Within r2SCAN, Ag (space group Fm-3m) (at 5 GPa) is found to have an electron-phonon coupling constant λ of 0.118 and an electron mean free path λ (300 K) of 58.00 nm. As measured, Ag (Fm-3m) at ambient pressure has an electron–phonon coupling constant of 0.1 (point-contact (transport-like) lambda, free-electron model, point-contact spectroscopy).
Within PBEsol, SrLi (space group Pm-3m) is found to have an electron-phonon coupling constant λ of 0.321 and an electron mean free path λ (300 K) of 10.20 nm.
BaAu2 (space group P6/mmm) (+1% biaxial strain in (10-10), no Poisson relaxation) was studied in PBEsol, where its electron-phonon coupling constant λ equals 0.306 and its electron mean free path λ (300 K) equals 12.57 nm.
Within PBEsol, TaW7 (space group Im-3m) (remark: doubtful) is found to have an electron-phonon coupling constant λ of 0.212.
CsCl-type LiAg (space group Pm-3m) was studied in PBEsol, where its electron-phonon coupling constant λ equals 0.396 and its electron mean free path λ (300 K) equals 14.24 nm.
Within r2SCAN, lithium (space group Im-3m) is found to have an electron-phonon coupling constant λ of 0.432 and an electron mean free path λ (300 K) of 12.95 nm. Experimentally, Li (phase not stated) has an electron–phonon coupling constant of 0.4 (recommended thermodynamic lambda).
hafnium trialuminide (space group Pm-3m) (using the HfIr3 cell parameters) was studied in PBEsol, where its electron-phonon coupling constant λ equals 0.290 and its electron mean free path λ (300 K) equals 15.32 nm.
aluminum (+1% strain applied along the [110] axis) was studied in PBEsol, where its electron-phonon coupling constant λ equals 0.415 and its electron mean free path λ (300 K) equals 22.55 nm. As measured, unstrained Al (Fm-3m) has an electron–phonon coupling constant of 0.38 (by McMillan's formula).
Within r2SCAN, CsCl-type ScCu is found to have an electron-phonon coupling constant λ of 0.444 and an electron mean free path λ (300 K) of 4.532 nm.
alpha-gallium (-1% strain applied along the [100] axis) was studied in PBEsol, where its electron-phonon coupling constant λ equals 0.412 and its electron mean free path λ (300 K) equals 13.47 nm. As measured, unstrained Ga (Cmce) has an electron–phonon coupling constant of 0.4 (by McMillan's formula, from Tc and Debye temperature, mu* = 0.1).
B1 lanthanum monosulfide was studied in r2SCAN, where its electron-phonon coupling constant λ equals 0.421 and its electron mean free path λ (300 K) equals 6.528 nm.
Within PBEsol, purple plague (AuAl2) (at 5 GPa) is found to have an electron-phonon coupling constant λ of 0.316 and an electron mean free path λ (300 K) of 19.61 nm.
CaF2-type cobalt disilicide was studied in r2SCAN, where its electron-phonon coupling constant λ equals 0.386 and its electron mean free path λ (300 K) equals 11.10 nm.
Within PBEsol, NbTiMo2 (space group Cmmm) (using the NbWMo2 cell parameters) is found to have an electron-phonon coupling constant λ of 0.683 and an electron mean free path λ (300 K) of 4.852 nm.
Within r2SCAN, B2 ScAg (space group Pm-3m) is found to have an electron-phonon coupling constant λ of 0.378 and an electron mean free path λ (300 K) of 5.359 nm.
Within r2SCAN, gold (biaxially strained by +3% in the (110) plane) is found to have an electron-phonon coupling constant λ of 0.259 and an electron mean free path λ (300 K) of 25.06 nm. Experimentally, unstrained Au (Fm-3m) has an electron–phonon coupling constant of 0.13 (femtosecond pump-probe reflectivity).
Within r2SCAN, W3Cu (space group Pm-3m) is found to have an electron-phonon coupling constant λ of 0.439 and an electron mean free path λ (300 K) of 7.750 nm.
CsCl-type PdIn was studied in PBEsol, where its electron-phonon coupling constant λ equals 0.553 and its electron mean free path λ (300 K) equals 7.853 nm.
rhombohedral antimony (biaxially strained by -2% in the (10-10) plane) was studied in PBEsol (remark: doubtful), where its electron-phonon coupling constant λ equals 0.202 and its electron mean free path λ (300 K) equals 24.57 nm.
Within PBEsol, fluorite-type lanthanum dihydride (space group Fm-3m) (at 10 GPa) is found to have an electron-phonon coupling constant λ of 0.217 and an electron mean free path λ (300 K) of 10.65 nm.
Within r2SCAN, rock salt scandium phosphide (at 8 GPa) is found to have an electron-phonon coupling constant λ of 0.102 and an electron mean free path λ (300 K) of 38.68 nm.
sudburyite (PdSb) (space group P63/mmc) was studied in PBEsol (remark: doubtful), where its electron-phonon coupling constant λ equals 0.522.
Within r2SCAN, indium (space group I4/mmm) (biaxially strained by +1.5% in the (110) plane) is found to have an electron-phonon coupling constant λ of 1.105 and an electron mean free path λ (300 K) of 8.001 nm. Experiment gives unstrained In (I4/mmm) an electron–phonon coupling constant of 0.805 (tunnelling).
rock salt lanthanum monotelluride (space group Fm-3m) was studied in r2SCAN, where its electron-phonon coupling constant λ equals 0.504 and its electron mean free path λ (300 K) equals 4.846 nm.
Within r2SCAN, Mo (space group Im-3m) (+3% shear strain between [110] and [001]) is found to have an electron-phonon coupling constant λ of 0.421 and an electron mean free path λ (300 K) of 13.20 nm. Experimentally, Mo (bcc, Im-3m) has an electron–phonon coupling constant of 0.41 (by McMillan's formula, Coulomb pseudopotential taken as 0.13).
Within r2SCAN, yttrium hexaboride (space group Pm-3m) (at 2.5 GPa) (remark: doubtful) is found to have an electron-phonon coupling constant λ of 1.243 and an electron mean free path λ (300 K) of 3.257 nm. In experiments on YB6 (hexaboride, Pm-3m) at ambient pressure, the electron–phonon coupling constant is 0.9 (single crystal, tunnelling, tunneling spectroscopy).
Within PBEsol, Pt (space group Fm-3m) (at 3 GPa) is found to have an electron-phonon coupling constant λ of 0.528 and an electron mean free path λ (300 K) of 6.096 nm. In the lab, Pt (Fm-3m) at ambient pressure shows an electron–phonon coupling constant of 0.6 (empirical, from tunnelling, Tc and specific heat).
Within r2SCAN, cubic rhenium trioxide (remark: doubtful) is found to have an electron-phonon coupling constant λ of 0.216 and an electron mean free path λ (300 K) of 24.36 nm.
iridium (strained +5.4% in shear between [001] and [110]) was studied in r2SCAN, where its electron-phonon coupling constant λ equals 0.481 and its electron mean free path λ (300 K) equals 7.631 nm. When unstrained Ir (Fm-3m) is measured, the electron–phonon coupling constant is 0.34 (by McMillan's formula, inverted McMillan formula from Tc and the Debye temperature).
Within r2SCAN, WNbMo2 (space group Fm-3m) (remark: doubtful) is found to have an electron-phonon coupling constant λ of 0.279.
Hf2TiC3 (space group P-3m1) was studied in PBEsol (remark: doubtful: the k-mesh, or the interpolation on it, may be too coarse), where its electron-phonon coupling constant λ equals 0.212.
NbTa (space group Pm-3m) was studied in PBEsol, where its electron-phonon coupling constant λ equals 1.093 and its electron mean free path λ (300 K) equals 3.207 nm. Experimentally, NbTa (alloy, Im-3m) has an electron–phonon coupling constant of 0.78 (by McMillan's formula, from measured Tc and Debye temperature).